DFT results

[PBE0] CoSb3 skutterudite: Debye temperature TD = 351 K; vs lab value: Debye temperature = 307 K (skutterudite, 298 K, from elastic constants, 99.5% dense)
[HSE06+D3] wurtz-stannite AgCd2GaS4: cell length a = 8.084 Å, b = 6.842 Å, cell parameter along the c axis = 6.566 Å; vs lab value: a = 8.139, b = 6.939, c = 6.601 Å (293 K, diffraction, on the paper's own axes)
[MS2] NiWO4 (P2/c): spin magnetic moment μS on the nickel atom = 1.61 μB; vs lab value: ordered moment = 2.25 μB (single crystal, for Ni, single-crystal neutron diffraction)
[revTPSS] ZrSiS (P4/nmm): incompressibility = 137 GPa; vs lab value: bulk modulus = 141 GPa (tetragonal PbFCl-type, high-pressure synchrotron XRD)
[PBE] BaYb2CuO5 (Pnma): formation energy = -2.35 eV/atom
[HSEsol] Rb2AgVS4 (Fddd): formation energy = -1.07 eV/atom
[PBEsol, harmonic, on the crystal relaxed again in that] CdSiP2 (I-42d) (remark: without LO-TO splitting): highest-frequency Γ mode without LO–TO splitting = 476 cm⁻¹
[PBEsol] half-Heusler TiCoSb (F-43m): modulus of elasticity in shear (isotropic) = 82.4 GPa, isotropic Young's modulus = 210 GPa, Poisson's ratio of a randomly oriented polycrystal = 0.277, C11 = 287 GPa, C12 = 92.4 GPa, C13 = 92.4 GPa; vs lab value: Young's modulus = 196 GPa (sound velocities)
[r2SCAN+D3] antifluorite Rb2O (Fm-3m): V/N = 25.1 Å³/atom; vs lab value: volume = 25.52 Å³/atom (diffraction)
[HSE06+D3] orthorhombic perovskite NdGaO3 (remark: 4f levels left out): computed band gap = 5.92 eV; vs lab value: band gap = 3.8 eV (single crystal)
[r2SCAN+rVV10] K3NaSn3Se8 (P4/nbm): cell length a = 8.100 Å, cell parameter along the c axis = 13.712 Å
[PET-MAD, Reuss's bound at 300 K, on a structure that the potential relaxed and DFT didn't] Mg7Si4O14(OH)2 (C2): incompressibility = 131 GPa; vs lab value: Mg1.75SiH0.5O4 (alloy, wadsleyite, Imma): bulk modulus = 153 GPa (single crystal, hydrous; K0' fixed at 4, single-crystal X-ray diffraction)
[G₀W₀@PBE] NaAsS2 (P21/c), geometry optimized with r2SCAN: computed smallest direct gap = 2.32 eV; vs lab value: band gap = 2.23 eV
[r2SCAN+rVV10] orthorhombic OsB2 (Pmmn): modulus of elasticity in shear (isotropic) = 182 GPa, isotropic Young's modulus = 462 GPa, Poisson's ratio of a randomly oriented polycrystal = 0.266, C11 = 578 GPa, C12 = 183 GPa, C13 = 130 GPa; vs lab value: Young's modulus = 410 GPa
[LDA] K3YF6 (P21/c): formation energy = -3.53 eV/atom
[HSEsol] B1 SrSe: highest zone-centre mode frequency (LO/TO splitting included) = 206 cm⁻¹, LO phonon frequency at Γ = 206 cm⁻¹; vs lab value: zone-centre LO phonon = 201 cm⁻¹
[G₀W₀@r2SCAN] KCl, r2SCAN+rVV10 optimized structure: computed band gap = 8.60 eV; vs lab value: band gap = 8.7 eV
[BLYP] LBO (LiB3O5) (Pna21): cell length a = 8.569 Å, b = 7.437 Å, cell parameter along the c axis = 5.300 Å; vs lab value: a = 8.46, b = 7.381, c = 5.17 Å (248 K, diffraction, on the paper's own axes)
[RPBE] InF3 (R-3c): V/N = 17.6 Å³/atom; vs lab value: volume = 15.19 Å³/atom (diffraction)
[optB86b-vdW] CsYTe3O8 (R-3): formation energy = -1.83 eV/atom
[r2SCAN+rVV10] Cs2AgBiBr6 (Fm-3m): modulus of elasticity in shear (isotropic) = 11.0 GPa, isotropic Young's modulus = 29.1 GPa, Poisson's ratio of a randomly oriented polycrystal = 0.325, C11 = 49.1 GPa, C12 = 17.2 GPa, C13 = 17.2 GPa; vs lab value: Young's modulus = 22.6 GPa, C11 = 44.5 GPa (by inelastic x-ray scattering, on a single crystal), C12 = 19.4 GPa (single crystal, 293 K, Brillouin light scattering)
[PBEsol] Mn2SiO4 olivine: V/N = 11.3 Å³/atom; vs lab value: volume = 11.61 Å³/atom (diffraction)
[RPBE] Sr2YTaO6 (P21/c): static dielectric constant κ = 36.3; vs lab value: Sr(Y0.5Ta0.5)O3 (alloy, perovskite): static permittivity = 28 (ceramic, microwave frequency)
[rVV10] cubic Laves phase HoIr2: formation energy = -0.82 eV/atom